B2 RuTi in Pm-3m, cubic, uniaxially strained by -0.75% along [111] / DFT-PBEsol / density of states within about 0.2 eV of the Fermi level 0.253 states/eV per atom / mean Fermi velocity 7.366 10⁵ m/s / energy relative to the unstrained cell 0.723 meV/atom / uniaxial stress, positive in tension -1.858 GPa
Mn4Sb2AsP in P-3m1, trigonal / SevenNet-0 (machine-learned potential) / volume 16.2 Å³/atom
CrZrSi4C6 in Pmm2, orthorhombic, uniaxially strained by -2% along [001] / DFT-PBEsol / density of states within about 0.4 eV of the Fermi level 0.238 states/eV per atom / spin polarisation near the Fermi level 7.99 % / largest spin moment on one atom 0.745 μB / energy relative to the unstrained cell 3.403 meV/atom / uniaxial stress, positive in tension -4.715 GPa
Hg3Cd5Se6Te2 in R3m, rhombohedral, uniaxially strained by -1.5% along [1-100] / MACE-MPA-0 (machine-learned potential) / energy relative to the unstrained cell 0.824 meV/atom / uniaxial stress, positive in tension -0.535 GPa
Cu2MgSiS4 in Pmn21, orthorhombic, +1.5% equibiaxial strain in (100), other strain components zero / DFT-r2SCAN / mean electron mass 0.26 m_e
HfPb4Ba2O8 in I4/mmm, tetragonal / vdW-DF-cx / calculated band gap 1.02 eV
Np2Se5 in P42/nmc, tetragonal / DFT-PBEsol (remark: doubtful: the k-mesh, or the interpolation on it, may be too coarse) / largest spin moment on one atom 3.197 μB
Bi5InBa2 in I4mm, tetragonal, uniaxially strained by -2.4% along [110] / rev-vdW-DF2 / calculated band gap 0.00 eV
Ca5Cd in C2/m / PET-OMat-S (machine-learned potential) / shear modulus (Hill average) 9.03 GPa / Young's modulus (Hill average) 23.24 GPa / Poisson's ratio (Hill average) 0.287 / longitudinal speed of sound in a polycrystal 3.632 km/s / transverse speed of sound in a polycrystal 1.984 km/s / elastic Debye temperature 196.4 K
Pb7Se3Te4 in R-3m, rhombohedral, R-3m chemical order, 43% hetero-pairs / DFT-r2SCAN / density 8.029 g/cm³ / mean distance to the nearest neighbour 3.162 Å / lattice constant a 4.513 Å / lattice constant c 77.29 Å
SnIn4Cu3 in P4mm, tetragonal / PET-OMat-S (machine-learned potential) / volume 20.3 Å³/atom
ZnCu2Au6 in Fmmm, orthorhombic / DFT-HSE06 (remark: doubtful: it relaxed to a cell whose proportions differ from the given one's by over 8%) / volume 16.0 Å³/atom
TaZn2N3 in C2/m, monoclinic / SevenNet-0 (machine-learned potential) (remark: without LO-TO splitting) / top optical phonon 655 cm-1
Cu5RhMo2 in Amm2, orthorhombic / PET-OMat-S (machine-learned potential) / shear modulus (Hill average) 44.16 GPa / Young's modulus (Hill average) 122.2 GPa / Poisson's ratio (Hill average) 0.384 / longitudinal speed of sound in a polycrystal 4.934 km/s / transverse speed of sound in a polycrystal 2.143 km/s / elastic Debye temperature 304.8 K
Al2WTi2 in C2/m, monoclinic, at 5 GPa / DFT (LDA) / density of states within about 0.2 eV of the Fermi level 0.698 states/eV per atom
KAlO2 in Pbca, -0.8% biaxial strain in the (001) plane / DFT-r2SCAN / volume 14.1 Å³/atom; vs expt.: unstrained KAlO2 (Pbca): volume 14.35 Å³/atom (300 K, diffraction)
Zn2Hg2CdSe5 in R3m, rhombohedral / PET-OMat-S (machine-learned potential) / energy of formation -0.46 eV/atom
Mn3W5 in I4/mmm, tetragonal / DFT-PBEsol (remark: doubtful) / lowest optical phonon at the zone centre (negative if imaginary) 111.1 cm⁻¹
NbW5Ta6 in Immm, orthorhombic, under biaxial strain of -1% in the (001) plane / DFT (LDA) / calculated band gap 0.00 eV
Ti3Fe4Si in Im-3m, cubic / DFT-PBEsol / volume 11.7 Å³/atom
RuScC2 in P4/nmm, tetragonal / mBEEF / density of states within about 0.2 eV of the Fermi level 0.519 states/eV per atom
CoIr2Y2 in Immm, orthorhombic, at 10 GPa / PET-OMat-S (machine-learned potential) / volume 18.2 Å³/atom
Ga4Al2PSb5 in R3, -4.5% biaxial strain in the (10-10) plane / DFT-HSE06 / calculated smallest direct gap 0.397 eV / energy relative to the unstrained cell 45.72 meV/atom / mean in-plane stress, positive in tension -5.819 GPa
Sb (antimony) in P4/mmm, tetragonal / HSE03 / calculated band gap 0.00 eV; vs expt.: Sb (amorphous): band gap 0.1 eV
ZnBaS2O8 in P-3, trigonal / MACE-MPA-0 (machine-learned potential) / shear modulus (Hill average) 25.68 GPa / Young's modulus (Hill average) 63.04 GPa / elastic constant C11 77.51 GPa / elastic constant C12 10.45 GPa / elastic constant C13 25.03 GPa / elastic constant C33 71.14 GPa
MnGe2O5 in P-1 / TPSSh (remark: not the ground state) / calculated band gap 1.84 eV
Ta3Re4Si in Pmmm / DFT-PBEsol / volume 15.3 Å³/atom
In7GaTe3Se5 in P3m1 / HSE06+D3 / calculated smallest direct gap 0.726 eV
SmPt2Zn2 in P4/mmm, +1.6% biaxial strain in the (110) plane, other dimensions held / mTASK / density of states within about 0.2 eV of the Fermi level 1.152 states/eV per atom / spin polarisation near the Fermi level 78.41 %
ordered Sn0.3Ge0.4Si0.3 in Imm2, orthorhombic / vdW-DF2 / density of states within about 0.2 eV of the Fermi level 0.027 states/eV per atom
CsLi2AsI6 in R-3, rhombohedral / MACE-MPA-0 (machine-learned potential) / shear modulus (Hill average) 3.80 GPa / Young's modulus (Hill average) 9.84 GPa / elastic constant C11 22.05 GPa / elastic constant C12 6.73 GPa / elastic constant C13 3.87 GPa / elastic constant C33 8.26 GPa
CuS2C2O6H6 in P-1, triclinic / mBEEF / calculated band gap 1.51 eV